DFT results

* CdMg3S2Te2 in Pm, ε_biax = +1.5% in the (001) plane: PBEsol (remark: doubtful) static permittivity 8.8
* Sn2GeSe3 in P3m1: r2SCAN bulk modulus 31 GPa
* Ga5N2As3 in R3m: PBEsol lowest optical phonon at the zone centre (negative if imaginary) 44.45 cm⁻¹
* B-Ta2O5: PBEsol energy of formation -2.89 eV/atom; vs experimental value: Ta2O5 (phase not stated): formation enthalpy = -489 kcal/mol, or -3.029 eV/atom (298 K)
* In4AuSb5 in I-4: PBEsol energy of formation 0.01 eV/atom
* ZnGeN2 in R-3m: RPA@r2SCAN energy of formation 0.10 eV/atom
* L12 FePt3 in Pm-3m, +1.5% uniaxial strain along [110]: r2SCAN (remark: not the ground state; without LO-TO splitting) top optical phonon 187 cm-1
* CaWO4 in P2/c, +0.8% biaxial strain in the (100) plane: HSE06+BSE binding energy of the lowest direct exciton 1.365 eV, energy of the lowest bright exciton 4.250 eV, refractive index at 589 nm with excitons 2.116; vs experimental value: unstrained CaWO4 (scheelite, I41/a): refractive index = 1.918 (at 589 nm)
* In4O4I3Br in Cm: HSE06+D3(BJ) mean electron mass 0.21 m_e
* Na3TaS4 in P-43m: SOGGA (remark: doubtful) mean electron mass 2.21 m_e
* CaMgAgAuCd in C2221: r2SCAN energy of formation -0.41 eV/atom
* CdGeBi2 in I-42d: LDA volume 33.0 Å³/atom
* ZnRuAs in P4/nmm: HSEsol elastic constant C33 288.1 GPa, elastic constant C44 50.85 GPa, Poisson's ratio (Hill average) 0.293, longitudinal speed of sound in a polycrystal 5.457 km/s, transverse speed of sound in a polycrystal 2.954 km/s, elastic Debye temperature 394.7 K
* Pt3SSe2Te3 in P3m1: rVV10 lowest optical phonon at the zone centre (negative if imaginary) 26.56 cm⁻¹
* ZnCdGa4O8 in C2/m, under +2.4% shear between [001] and [010]: GW (G₀W₀@PBEsol) calculated smallest direct gap 2.545 eV
* B2 AuMg: r2SCAN volume 17.5 Å³/atom; vs experimental value: volume = 17.48 Å³/atom (diffraction)